DFT results

* GeSi3C in R-3m, neutral carbon-on-germanium antisite, 40-atom cell, from the pure elements: MS0 (remark: doubtful: it includes the strain energy of another functional's geometry) defect formation enthalpy ΔHf 4.70 eV
* Mg2LaCo9 in R-3m: PET-OMat-S (machine-learned potential) ΔEf -0.02 eV atom⁻¹
* MoPd12Au3 in P4/mmm: r2SCAN DOS within ~0.4 eV of EF 1.015 states/eV per atom
* hcp silver: PBEsol average volume per atom 16.7 A^3/atom; vs observed: volume 17.81 Å³/atom (diffraction)
* Cd3HgZn4S8 in Pm, neutral mercury-on-zinc antisite (site 3 of 4), 32-atom cell, from the pure elements: PBEsol defect formation enthalpy ΔHf 1.12 eV
* Pt5Sn2 in P4/mmm, Bi substituting for Sn (12-fold site), 25% Bi: HSE06 DOS within ~0.4 eV of EF 0.268 states/eV per atom
* Mg2Ni3B in R-3m, platinum dopant on a nickel site, 1 in 12: PBEsol DOS within ~0.4 eV of EF 0.461 states/eV per atom
* KFeMo2O8 in P-3m1, (10-10) surface, 4.9 Å film: r2SCAN maximum local spin moment 2.739 μB
* NaCd4P3 in R-3m, (11-20) surface, 10.8 Å film: PET-OMat-S (machine-learned potential) surface energy γ 0.47 J m-2
* InGa4As5 in Cm, (010) surface, 6.1 Å film: PBEsol surface energy γ 0.68 J m-2
* Ca4PdO6 in R-3c, nitrogen dopant on an oxygen site, 1 in 24: PBEsol energy of substitution 4.60 eV
* CdMg2Zn2O5 in C2: LDA calculated band gap 1.22 eV
* Hf2V3Fe in R-3m, neutral hafnium-site vacancy, 24-atom cell: optB88-vdW DOS within ~0.4 eV of EF 1.241 states/eV per atom
* La2ScRh4P3 in P-4m2, neutral lanthanum-site vacancy, 30-atom cell, from the pure elements: r2SCAN defect formation enthalpy ΔHf 3.78 eV
* Ta3Pt in Pm-3n: PBEsol ΔEf -0.42 eV atom⁻¹
* In3NPSb in Cm, neutral phosphorus-on-nitrogen antisite (site 2 of 2), 36-atom cell, from the pure elements: HSE06 (remark: doubtful: it includes the strain energy of another functional's geometry) defect formation enthalpy ΔHf -1.71 eV
* Ti3Pt2PdZnIn2 in Amm2: r2SCAN cell parameter a 2.957 Å, b 13.07 Å, c-axis length 7.691 Å
* paolovite (Pd2Sn), (010) surface, 4.3 Å film: PBEsol DOS within ~0.2 eV of EF 0.766 states/eV per atom
* Fe4Rh5Zn in P4/mmm, (110) surface, 8.4 Å film: HSE06 magnetic moment per atom 1.85 Bohr magnetons per atom
* dihafnium sulfide (Hf2S) in P63/mmc: HSEsol DOS within ~0.4 eV of EF 0.317 states/eV per atom
* InAl2AsSb2 in Imm2, (100) surface, 10.8 Å film: r2SCAN surface energy γ 0.62 J m-2
* Y2ZnIn, film with its surfaces parallel to the (110) planes, about 8 Å thick: PBEsol (remark: doubtful) DOS within ~0.2 eV of EF 0.871 states/eV per atom
* NiVO4 in C2/m: HSE06 (remark: doubtful) calculated band gap 0.45 eV
* WAl3 in Fmmm: r2SCAN+SOC DOS within ~0.4 eV of EF 0.618 states/eV per atom
* ZrNbGe2Sb2 in P4mm, neutral niobium-on-zirconium antisite, 24-atom cell, from the pure elements: LDA (remark: doubtful: it includes the strain energy of another functional's geometry) defect formation enthalpy ΔHf 1.13 eV
* La2NiCuSi4 in Amm2, neutral copper-on-silicon antisite (site 1 of 4), 32-atom cell: r2SCAN+rVV10 DOS within ~0.4 eV of EF 0.357 states/eV per atom
* Co2TlSe2 in I4/mmm, (101) surface, 3.6 Å film: HSE06 DOS within ~0.2 eV of EF 0.182 states/eV per atom
* chromium sulfide chloride (CrSCl) in Pmmn, neutral sulfur-on-chlorine antisite, 24-atom cell: rVV10 total magnetization of the cell 23 μB, maximum local spin moment 2.804 μB
* La3Mn2Sb3O14 in R-3m, iron dopant on a manganese site (8-fold site), 1 in 4: HSE06 (remark: doubtful: it includes the strain energy of another functional's geometry) energy of substitution 1.58 eV
* CdHg5S3Se3 in Cm: PET-OMAD-S (machine-learned potential) average volume per atom 26.9 A^3/atom
* TlIn4I5 in Immm, neutral I vacancy (site 1 of 3), 30-atom cell: DD-r2SCANH calculated largest energy gap near the Fermi level 1.389 eV, calculated E_gap (HOMO-LUMO) 0.665 eV, total magnetization of the cell 1 μB, maximum local spin moment 0.074 μB
* Nb2IrCo3 in P63/mmc, (10-10) surface, 12.3 Å film: LDA (remark: doubtful: it includes the strain energy of another functional's geometry) surface energy γ 3.11 J m-2